Computed values

With r²SCAN, we obtain for AuTa [P4/nmm] (4 + 4 superlattice) a phonon-limited basal-plane resistivity at room temperature of 24.26 μΩ cm, a 300 K lattice-scattering resistivity along c of 49.78 μΩ cm, an EPC constant λ of 0.420 and a mean free path of electrons at room temperature of 5.254 nm.

With r²SCAN, we obtain for Hf₄CN₃ [P3̄m1] a phonon-limited basal-plane resistivity at room temperature of 31.48 μΩ cm, a 300 K lattice-scattering resistivity along c of 15.54 μΩ cm, an EPC constant λ of 0.476 and a mean free path of electrons at room temperature of 7.031 nm.

With r²SCAN, we obtain for AlIrMo₃Ti₃ [R3] a phonon-limited basal-plane resistivity at room temperature of 94.65 μΩ cm, a 300 K lattice-scattering resistivity along c of 83.65 μΩ cm, an EPC constant λ of 0.512 and a mean free path of electrons at room temperature of 2.461 nm.

Calculations on NiRuCaSi₂ [I4̄m2] (on the lattice of CaRuPtSi2) with r²SCAN yield a phonon-limited basal-plane resistivity at room temperature of 17.34 μΩ cm, a 300 K lattice-scattering resistivity along c of 15.67 μΩ cm, an EPC constant λ of 0.254 and a mean free path of electrons at room temperature of 9.436 nm.

Calculations on InVHfC [P3̄m1] (on the lattice of TiVInC) with r²SCAN yield a phonon-limited basal-plane resistivity at room temperature of 43.06 μΩ cm, a 300 K lattice-scattering resistivity along c of 125.1 μΩ cm, an EPC constant λ of 0.586 and a mean free path of electrons at room temperature of 4.800 nm.

With r²SCAN, we obtain for V₃C₂Si [P6₃/mmc] a phonon-limited basal-plane resistivity at room temperature of 31.24 μΩ cm, a 300 K lattice-scattering resistivity along c of 101.4 μΩ cm, an EPC constant λ of 0.754 and a mean free path of electrons at room temperature of 2.890 nm.

Calculations on Ir₂Si₃ [P3̄m1] with r²SCAN yield a phonon-limited basal-plane resistivity at room temperature of 17.40 μΩ cm, a 300 K lattice-scattering resistivity along c of 49.02 μΩ cm, an EPC constant λ of 0.503 and a mean free path of electrons at room temperature of 9.623 nm.

With r²SCAN, we obtain for CaScB4 [P6/mmm] a phonon-limited basal-plane resistivity at room temperature of 12.92 μΩ cm, a 300 K lattice-scattering resistivity along c of 136.2 μΩ cm, an EPC constant λ of 0.294 and a mean free path of electrons at room temperature of 11.27 nm.

With r²SCAN, we obtain for Mg₂Pd₂Sc [P3̄m1] a phonon-limited basal-plane resistivity at room temperature of 14.89 μΩ cm, a 300 K lattice-scattering resistivity along c of 14.28 μΩ cm, an EPC constant λ of 0.323 and a mean free path of electrons at room temperature of 8.975 nm.

With r²SCAN, we obtain for AuTi₆As₂ [P6̄2m] a phonon-limited basal-plane resistivity at room temperature of 112.3 μΩ cm, a 300 K lattice-scattering resistivity along c of 23.80 μΩ cm, an EPC constant λ of 0.319 and a mean free path of electrons at room temperature of 3.954 nm.

With r²SCAN, we obtain for IrCu3 [P63/mmc] a phonon-limited basal-plane resistivity at room temperature of 17.78 μΩ cm, a 300 K lattice-scattering resistivity along c of 19.63 μΩ cm, an EPC constant λ of 0.268 and a mean free path of electrons at room temperature of 5.858 nm.

Calculations on Ni₂PdPtSi₂ [P4mm] (-0.8% uniaxial strain along [001]) with r²SCAN yield a phonon-limited basal-plane resistivity at room temperature of 9.920 μΩ cm, a 300 K lattice-scattering resistivity along c of 12.35 μΩ cm, an EPC constant λ of 0.124 and a mean free path of electrons at room temperature of 26.41 nm.

Calculations on In₂Pt₂Sr [I4/mmm] with r²SCAN yield a phonon-limited basal-plane resistivity at room temperature of 12.98 μΩ cm, a 300 K lattice-scattering resistivity along c of 15.59 μΩ cm, an EPC constant λ of 0.423 and a mean free path of electrons at room temperature of 9.396 nm.

Calculations on YCaSb [P4/nmm] with r²SCAN (remark: doubtful) yield a phonon-limited basal-plane resistivity at room temperature of 63.64 μΩ cm, a 300 K lattice-scattering resistivity along c of 138.5 μΩ cm, an EPC constant λ of 0.206 and a mean free path of electrons at room temperature of 8.898 nm.

With r²SCAN, we obtain for Ag₂LaBaSb₂ [P3̄m1] (on the lattice of BaLaPd2Sb2) a phonon-limited basal-plane resistivity at room temperature of 76.34 μΩ cm, a 300 K lattice-scattering resistivity along c of 1755 μΩ cm, an EPC constant λ of 0.463 and a mean free path of electrons at room temperature of 3.185 nm.

When unstrained Mo (Im-3m) is measured, the resistivity is 5.2 μΩ cm (293 K), the resistivity is 5 μΩ cm (bulk) and the electron–phonon coupling constant is 0.41 (by McMillan's formula, inverted McMillan formula from Tc and the Debye temperature). Calculations on Mo (+1.5% uniaxial strain along [001]) with r²SCAN yield a phonon-limited basal-plane resistivity at room temperature of 5.595 μΩ cm, a 300 K lattice-scattering resistivity along c of 5.657 μΩ cm, an EPC constant λ of 0.427 and a mean free path of electrons at room temperature of 12.88 nm.

With PBEsol, we obtain for Al₄MgSr [P6/mmm] (on the lattice of SrMgGa4) a phonon-limited basal-plane resistivity at room temperature of 12.14 μΩ cm, a 300 K lattice-scattering resistivity along c of 28.03 μΩ cm, an EPC constant λ of 0.547 and a mean free path of electrons at room temperature of 7.928 nm.

With PBEsol, we obtain for Ir₂BaP₂ [I4/mmm] a phonon-limited basal-plane resistivity at room temperature of 36.99 μΩ cm, a 300 K lattice-scattering resistivity along c of 35.12 μΩ cm, an EPC constant λ of 0.573 and a mean free path of electrons at room temperature of 4.249 nm.

Calculations on AlCuCaBa [R3m] with r²SCAN yield a phonon-limited basal-plane resistivity at room temperature of 61.62 μΩ cm, a 300 K lattice-scattering resistivity along c of 86.60 μΩ cm, an EPC constant λ of 0.499 and a mean free path of electrons at room temperature of 4.712 nm.

With PBEsol, we obtain for Cu₃Mo [P4/mmm] (on the lattice of TaCu3) a phonon-limited basal-plane resistivity at room temperature of 13.89 μΩ cm, an EPC constant λ of 0.550 and a mean free path of electrons at room temperature of 6.208 nm.

In experiments on unstrained Na (Im-3m), the resistivity is 4.2 μΩ cm (273 K, printed as conductivity), the resistivity is 4.88 μΩ cm (298 K) and the electron–phonon coupling constant is 0.16 (empirical, from tunnelling, Tc and specific heat). Calculations on body-centered cubic Na (-1.5% biaxial strain in the (111) plane) with r²SCAN yield a phonon-limited basal-plane resistivity at room temperature of 2.909 μΩ cm, a 300 K lattice-scattering resistivity along c of 3.074 μΩ cm, an EPC constant λ of 0.170 and a mean free path of electrons at room temperature of 47.78 nm.

Calculations on AuNb₂ [P4/nmm] with r²SCAN yield a phonon-limited basal-plane resistivity at room temperature of 28.96 μΩ cm, a 300 K lattice-scattering resistivity along c of 28.33 μΩ cm, an EPC constant λ of 0.604 and a mean free path of electrons at room temperature of 5.378 nm.

Calculations on Ga₆NbTi [P4/mmm] with r²SCAN yield a phonon-limited basal-plane resistivity at room temperature of 15.59 μΩ cm, a 300 K lattice-scattering resistivity along c of 18.39 μΩ cm, an EPC constant λ of 0.145 and a mean free path of electrons at room temperature of 16.83 nm.

Calculations on CuO [P42/mmc] with PBEsol yield a phonon-limited basal-plane resistivity at room temperature of 42.96 μΩ cm, a 300 K lattice-scattering resistivity along c of 22.32 μΩ cm, an EPC constant λ of 0.423 and a mean free path of electrons at room temperature of 3.791 nm.

With r²SCAN, we obtain for Zn₂Pd₃Nb [P4/mmm] a phonon-limited basal-plane resistivity at room temperature of 15.42 μΩ cm, a 300 K lattice-scattering resistivity along c of 14.68 μΩ cm, an EPC constant λ of 0.341 and a mean free path of electrons at room temperature of 10.26 nm.

Calculations on SnMo₃W₃Ge [R3] (on the lattice of Nb3Mo3SnGe) with PBEsol yield a phonon-limited basal-plane resistivity at room temperature of 21.68 μΩ cm, a 300 K lattice-scattering resistivity along c of 21.57 μΩ cm, an EPC constant λ of 0.483 and a mean free path of electrons at room temperature of 5.296 nm.

Calculations on Ti2TaRe3 [P3m1] with r²SCAN yield a phonon-limited basal-plane resistivity at room temperature of 15.25 μΩ cm, a 300 K lattice-scattering resistivity along c of 16.19 μΩ cm, an EPC constant λ of 0.327 and a mean free path of electrons at room temperature of 8.252 nm.

Calculations on La₂O [P4/mmm] with PBEsol yield a phonon-limited basal-plane resistivity at room temperature of 33.13 μΩ cm, a 300 K lattice-scattering resistivity along c of 30.45 μΩ cm, an EPC constant λ of 0.903 and a mean free path of electrons at room temperature of 3.124 nm.

With r²SCAN, we obtain for NiMoAs [P6̄2m] a phonon-limited basal-plane resistivity at room temperature of 107.0 μΩ cm, a 300 K lattice-scattering resistivity along c of 109.4 μΩ cm, an EPC constant λ of 0.645 and a mean free path of electrons at room temperature of 2.386 nm.

With PBEsol, we obtain for SiP [I4mm] a phonon-limited basal-plane resistivity at room temperature of 2.963 μΩ cm, a 300 K lattice-scattering resistivity along c of 23.32 μΩ cm, an EPC constant λ of 0.292 and a mean free path of electrons at room temperature of 25.93 nm.

In experiments on AlTi2N (MAX phase, P63/mmc), the resistivity is 35.002 μΩ cm (polycrystal, conductivity of a pellet). In experiments on AlTi2N (P63/mmc), the resistivity is 25 μΩ cm (ceramic). Calculations on AlTi₂N [R3m] with PBEsol yield a phonon-limited basal-plane resistivity at room temperature of 14.67 μΩ cm, a 300 K lattice-scattering resistivity along c of 33.67 μΩ cm, an EPC constant λ of 0.258 and a mean free path of electrons at room temperature of 8.346 nm.

Calculations on CuNiBa [P6̄m2] with r²SCAN yield a phonon-limited basal-plane resistivity at room temperature of 11.11 μΩ cm, a 300 K lattice-scattering resistivity along c of 30.14 μΩ cm, an EPC constant λ of 0.154 and a mean free path of electrons at room temperature of 13.08 nm.